Simulation summary

- AuGa15As15I in Pm: r2SCANh mean atomic volume 23 Å^3/atom
- β-Li3N: HSE mean atomic volume 8 Å^3/atom [observed: Li3N (P6/mmm): volume 11.36 Å³/atom (diffraction)]
- Zn2Ta2NF11 in P4/mmm: r²SCAN mean atomic volume 16 Å^3/atom
- P15S2 in P1: r2SCAN+rVV10 mean atomic volume 21 Å^3/atom
- Y2Po3 in R-3m: r²SCAN mean atomic volume 38 Å^3/atom
- Sc11Te12Se6 in C2/m: r2SCAN+rVV10 mean atomic volume 28 Å^3/atom
- Zn3Te2Se in I-4m2: HSE mean atomic volume 27 Å^3/atom
- KZnP in P6_3/mmc: r2SCAN+rVV10 mean atomic volume 24 Å^3/atom [observed: volume 24.48 Å³/atom (diffraction)]
- TiTa4N3 in R-3m: r²SCAN mean atomic volume 12 Å^3/atom
- HfTaSi2 in P2_1/m: r²SCAN mean atomic volume 16 Å^3/atom
- AlI3 in P2_1/c: r2SCAN+rVV10 mean atomic volume 41 Å^3/atom [observed: volume 41.17 Å³/atom (diffraction)]
- CaSb2O4 in C2/m: r²SCAN mean atomic volume 17 Å^3/atom
- BaCaTi2O6 in C2/c: HSE mean atomic volume 16 Å^3/atom
- SrCa3O4 in Pm-3m: r²SCAN mean atomic volume 15 Å^3/atom
- TlBa2TaO6 in Fm-3m: r²SCAN mean atomic volume 15 Å^3/atom
- Cd2ZnSe3 in Imm2: HSE mean atomic volume 27 Å^3/atom